First-principles data

| Formula | Space group | System | Method | Remark | Result | observed |
|---|---|---|---|---|---|---|
| Cu2MgSrSi2 | P-3m1, No. 164 | - | r²SCAN | - | electronic density of states near the Fermi level (within about 0.2 eV) 0.388 states/eV per atom | - |
| SnAu2STe2 | P3m1, No. 156 | on the lattice of In2SnSTe2 | WC | doubtful: a control may not isolate what it is meant to, or may not be quite as described | electronic density of states near the Fermi level (within about 0.2 eV) 0.548 states/eV per atom | - |
| ScSbSe3 | P21/m, No. 11 | - | rVV10 | - | average volume per atom 27.1 Å³/atom | - |
| Sc2Ca2O5 | C2/m, No. 12 | - | GGA-PBEsol | - | theoretical lowest direct bandgap 3.499 eV | - |
| Zn2La2AsSbO2 | P4mm, No. 99 | +0.8% biaxial strain in the (001) plane | GGA-PBEsol | - | average volume per atom 19.6 Å³/atom | - |
| ZnMgO2 | P-3m1, No. 164 | +0.5% uniaxial strain along [0001] | r²SCAN | - | ⟨ε_⊥⟩ -0.115 % | - |
| Ga4AsSb3 | Amm2, No. 38 | - | GGA-PBEsol | - | lowest ω_opt(Γ) (< 0 if imaginary) 40.07 1/cm; Tr(κ_L)/3 at 300 K 18.31 W m-1 K-1; Tr(κ_L)/3 at 300 K with zero isotopic mass variance 18.61 W m-1 K-1 | GaAs0.25Sb0.75 (alloy, F-43m): thermal conductivity = 0.058 W/(cm K) (ceramic, 300 K, total, hot pressed) |
| RbCuC2 | P42/mmc | - | WC | - | formation enthalpy 0.41 eV per atom | - |
| InGe2SbSe5 | P3m1 | - | r²SCAN | doubtful: it includes the strain energy of another functional's geometry | formation enthalpy -0.30 eV per atom | - |
| Al4SrBaO8 | P1, No. 1 | - | r²SCAN | - | Voigt–Reuss–Hill shear modulus 44.14 GPa; Hill-averaged Young's modulus 112.9 GPa; highest zone-center phonon frequency of the computed cell 929.8 1/cm; isotropic Poisson ratio (VRH) 0.279; longitudinal acoustic velocity (polycrystalline average) 6.151 km s⁻¹; v_t (polycrystal) 3.406 km s⁻¹ | - |
| Au2HfMgSi2 | P-6m2, No. 187 | - | r²SCAN+D3(BJ)-ATM | - | formation enthalpy -0.51 eV per atom | - |
| B2ClBr5 | Pm, No. 6 | at 8 GPa | HSE06+D3 | without LO-TO splitting | highest phonon wavenumber at q = 0 (without LO–TO splitting) 938 1/cm | - |
| Ga2CdSe2Te2 | C2, No. 5 | - | GGA-PBEsol | - | formation enthalpy -0.45 eV per atom | - |
| Cs2TeCl4IBr | I4mm, No. 107 | - | r²SCAN+D3(BJ)-ATM | - | average volume per atom 35.2 Å³/atom | - |
| VSi | Pnma, No. 62 | on the lattice of TiSi | PET-OMAD-S (machine-learned potential) | without LO-TO splitting | highest phonon wavenumber at q = 0 (without LO–TO splitting) 416 1/cm | - |
| Zr3Mg | I4/mmm, No. 139 | - | HSE | - | lowest ω_opt(Γ) (< 0 if imaginary) 72.73 1/cm | - |
| LaSnSbS6 | P312 | - | GGA-PBEsol | - | bulk modulus B_0 63 GPa | - |
| SrCaHgF6 | Imm2 | - | DFT-LDA | - | elastic Debye temperature θ_D 335.1 K | - |
| Sn2Sr | I41/amd, No. 141 | - | GGA-PBEsol | - | electronic density of states near the Fermi level (within about 0.2 eV) 0.455 states/eV per atom; Voigt–Reuss–Hill shear modulus 12.59 GPa; Hill-averaged Young's modulus 34.01 GPa; elastic modulus C11 56.17 GPa; elastic modulus C12 23.61 GPa; elastic modulus C13 27.63 GPa | - |
| chalcopyrite copper indium ditelluride | - | +5.4% shear strain between [110] and [001] | GGA-PBEsol | doubtful: the gap is so narrow that the bands may be crossed or inverted | theoretical band-gap energy 0.06 eV | unstrained CuInTe2 (I-42d): band gap = 0.96 eV |
| Cr6O | P-31m, No. 162 | - | HSE | - | lowest ω_opt(Γ) (< 0 if imaginary) 84.44 1/cm | - |
| K5AuBr4 | C2/m | - | PET-OMAD-S (machine-learned potential) | - | Voigt–Reuss–Hill shear modulus 7.51 GPa; Hill-averaged Young's modulus 19.30 GPa; isotropic Poisson ratio (VRH) 0.284; longitudinal acoustic velocity (polycrystalline average) 2.734 km s⁻¹; v_t (polycrystal) 1.500 km s⁻¹; elastic Debye temperature θ_D 151.6 K | - |
| Cr4Se5S3 | Cm | - | rVV10 | - | average nearest-neighbor distance around S (CN = 3) 2.316 Å; average nearest-neighbor distance around Se (CN = 3) 2.455 Å | - |
| Ga2MgSeS2Te | P1, No. 1 | - | rMS-RPBEl | - | average volume per atom 26.6 Å³/atom | - |
| CuGaSe2 | I-42m | - | GGA-PBEsol | - | formation enthalpy -0.33 eV per atom | CuGaSe2 (I-42d): formation enthalpy = -316.6 kJ/mol |
| MgCaLi2Br4Cl2 | P1, No. 1 | - | EV93 | - | theoretical band-gap energy 5.32 eV | - |
| SnZnRhRu | F-43m, No. 216 | - | HSE | doubtful: differences from other cells or methods may come from unequal k-meshes, smearings or other settings; without LO-TO splitting | highest phonon wavenumber at q = 0 (without LO–TO splitting) 211 1/cm | - |
| quaternary Heusler SnNiCoMn | - | - | r²SCAN+rVV10 | - | electronic density of states near the Fermi level (within about 0.2 eV) 0.247 states/eV per atom; average electron speed at the Fermi level 7.187 10⁵ m/s; spin polarisation near the Fermi level 25.10 %; largest on-site spin moment 3.861 μB | - |
| RuWTa2 | F-43m, No. 216 | - | r²SCAN | - | electronic density of states near the Fermi level (within about 0.2 eV) 0.593 states/eV per atom; average electron speed at the Fermi level 3.283 10⁵ m/s; Voigt–Reuss–Hill shear modulus 111.8 GPa; Hill-averaged Young's modulus 293.7 GPa; elastic modulus C11 444.2 GPa; elastic modulus C12 172.4 GPa | - |
| Ni6MoHf | P-6m2, No. 187 | - | HSE | - | average volume per atom 12.0 Å³/atom | - |
| Cu3O | P-31m, No. 162 | at 6 GPa | HISS | without LO-TO splitting | highest phonon wavenumber at q = 0 (without LO–TO splitting) 490 1/cm | - |
| Pt2Nb | Immm, No. 71 | +1.6% biaxial strain in the (001) plane | SOGGA11 | - | average volume per atom 16.0 Å³/atom | unstrained Pt2Nb (Immm): volume = 15.60 Å³/atom (diffraction) |